Simulation summary

K3ZnF6 [P-1] by HSE06 hybrid DFT → volume 16.8 Å³ per atom
Ag$_{2}$Au [I4/mmm, #139], (001) biaxial strain, ε = +2% by HSEsol+SOC → volume 16.9 Å³ per atom
LaH2Br [R-3m] by PET-MAD-S 1.6+D3(BJ) (machine-learned potential) → volume 18.5 Å³ per atom
AgCuAlGaTe$_{4}$ [I-4, #82] by DFT-LDA → volume 27.9 Å³ per atom
MgSn5 [Cmmm] by DFT (PBEsol) → volume 25.5 Å³ per atom
Ti$_{5}$MoCo$_{4}$ [P4/mmm, #123], (110) biaxial strain, ε = -1.5% by HSE06 hybrid DFT → volume 13.1 Å³ per atom
ScBi2AsSe4Te2 [Cm] by rVV10 → volume 29.2 Å³ per atom
SnGe3 [R3m], +1.5% biaxial strain in the (0001) plane by GFN1-xTB (tight binding) → volume 26.7 Å³ per atom
CdInPd$_{3}$Si [R3m, #160] by HSE03 → volume 16.7 Å³ per atom
AlTaO4 [I41md] by PBEsol0+SOC → volume 10.1 Å³ per atom [experimental value: AlTaO4 (C2/m): volume = 11.73 Å³/atom (diffraction)]
Zr$_{2}$Rh$_{2}$AsP [P-4m2, #115] by r2SCAN meta-GGA → volume 18.1 Å³ per atom
ZnSiAs$_{2}$ [R3m, #160] by PET-OMat-S (machine-learned potential) → volume 22.6 Å³ per atom
BaIrGe [P4/nmm, #129] by DFT (PBEsol) → volume 27.4 Å³ per atom
La$_{3}$CAs [Pm-3m, #221] by PET-MAD-S 1.6 (machine-learned potential) → volume 26.3 Å³ per atom
YScIn2N4 [P4/mmm], +3.6% biaxial strain in the (001) plane by DFT (PBEsol) → volume 13.3 Å³ per atom
Pt$_{2}$AgB [R3m, #160] by AM05 → volume 13.9 Å³ per atom
CdSnAsSb [Cc] by r2SCAN meta-GGA → volume 31.5 Å³ per atom
YNbP$_{2}$ [R-3m, #166] by DFT-LDA → volume 17.9 Å³ per atom
Ca$_{2}$ScNbO$_{6}$ [Fm-3m, #225] by HSE06 hybrid DFT → volume 12.8 Å³ per atom
TiAl3-type NbGa$_{3}$, uniaxial strain ∥ [001]: -0.8% by PET-OMat-S (machine-learned potential) → volume 16.0 Å³ per atom [experimental value: unstrained NbGa3 (I4/mmm): volume = 15.65 Å³/atom (293 K, diffraction)]
BaNiSe$_{3}$ [P6$_{3}$/mmc, #194] by DFT (PBEsol) → volume 22.9 Å³ per atom
ScLiGaAl [Pmmm, #47] by DFT (PBEsol) → volume 16.8 Å³ per atom
ZrTiNi2Ge4 [P4mm], at 10 GPa by HSE06 hybrid DFT → volume 14.2 Å³ per atom
WMoRuPt [Pmmm, #47] by r2SCAN meta-GGA → volume 14.9 Å³ per atom
In$_{4}$Ga$_{2}$P$_{5}$As [P3m1, #156] by PET-OMat-S (machine-learned potential) → volume 25.1 Å³ per atom
Li2TaBiO6 [R3], +0.5% biaxial strain in the (0001) plane by r2SCAN meta-GGA → volume 11.1 Å³ per atom
MgTiIrZn [F-43m, #216] by DFT (PBEsol) → volume 14.9 Å³ per atom
CdBiP [C2, #5] by r2SCAN meta-GGA → volume 28.1 Å³ per atom
Cu$_{2}$CdSnSSe$_{3}$ [Cm, #8] by HISS → volume 23.6 Å³ per atom
Ti$_{4}$ZnInO$_{2}$ [P-6m2, #187] by r²SCAN+D3(BJ)-ATM+SOC → volume 13.4 Å³ per atom
BaV2PdO8 [P-3] by DFT (PBEsol) → volume 14.0 Å³ per atom
LiSr$_{2}$LaSe$_{4}$ [P2/m, #10] by HSE06 hybrid DFT → volume 28.7 Å³ per atom